Na2O (Pn-3m), on the lattice of Ag2O
functional: r2SCAN meta-GGA
elastic constant C11: 43.86 GPa
elastic constant C12: 62.29 GPa
elastic constant C44: 11.07 GPa

monoclinic SnSi9C2 (Cm, no. 8)
functional: GGA-PBEsol
volume: 17.2 Å³ per atom

Pb4SnS3Se2 (I4mm), +1% uniaxial strain along [100], other dimensions held
functional: PET-OMat-S (machine-learned potential)
energy relative to the unstrained cell: 0.679 meV/atom
uniaxial stress, positive in tension: 0.764 GPa

orthorhombic Ta2W3 (Fmmm, no. 69), +1% uniaxial strain along [100]
functional: PET-OMat-S (machine-learned potential)
volume: 17.0 Å³ per atom

rhombohedral LaIn2BO6 (R32, no. 155)
functional: SevenNet-l3i5 (machine-learned potential)
formation energy: -1.93 eV per atom

Y2ScAlO6 (Fm-3m)
functional: GGA-PBE
calculated smallest direct gap: 2.603 eV

gallium phosphide
functional: revPBE
volume: 21.3 Å³ per atom
measured: volume 20.24 Å³/atom (diffraction)

trigonal Ga4TeSe3 (P3m1, no. 156)
functional: PBE+D3(BJ)
lattice constant a: 3.853 Å
lattice constant c: 16.11 Å
density: 5.157 g/cm³
mean distance to the nearest neighbour: 2.486 Å
shortest distance from Se to its first shell of neighbours: 2.498 Å
longest distance from Se to its first shell of neighbours: 2.501 Å

tetragonal GeSb2Se4 (I-4m2, no. 119), at 8 GPa
functional: GGA-PBE
volume: 23.7 Å³ per atom

cubic ScLiSn (F-43m, no. 216)
functional: r2SCAN meta-GGA
volume: 21.0 Å³ per atom

T′-La2PdO4 (I4/mmm, no. 139), at 6 GPa
functional: r2SCAN meta-GGA
lattice constant a: 4.026 Å
lattice constant c: 12.30 Å
density: 7.468 g/cm³
mean distance to the nearest neighbour: 2.212 Å
shortest distance from La to its first shell of neighbours: 2.361 Å
longest distance from La to its first shell of neighbours: 2.361 Å
measured: La2PdO4 (I4/mmm) at ambient pressure: a = 4.055, c = 12.62 Å (powder), density 7.177 g/cm³ (powder, X-ray)

monoclinic HfZr3O8 (C2/c, no. 15)
functional: GGA-PBE
energy relative to the Amm2 order: -0.075 meV/atom

monoclinic Hf3TiN4 (P21/m, no. 11), -2.4% biaxial strain in the (100) plane
functional: GGA-PBEsol
longest distance from Ti to its first shell of neighbours: 2.226 Å
strain normal to the (100) plane: 1.848 %

trigonal W2S3Se (P3m1, no. 156), +2.4% biaxial strain in the (0001) plane, other dimensions held
functional: PBE+D3(BJ)
lowest optical phonon at the zone centre (negative if imaginary): 25.27 cm⁻¹

hexagonal Ba2Ag2PBi (P-6m2, no. 187), +1.5% biaxial strain in the (11-20) plane
functional: r²SCAN+D3(BJ)
remark: doubtful
density of states within about 0.2 eV of the Fermi level: 0.060 states/eV per atom

Ge2SeTe, 2D sheet, +2% uniaxial strain in its plane, at right angles to a shortest lattice vector
functional: r²SCAN+rVV10
electron effective mass: 0.58 electron masses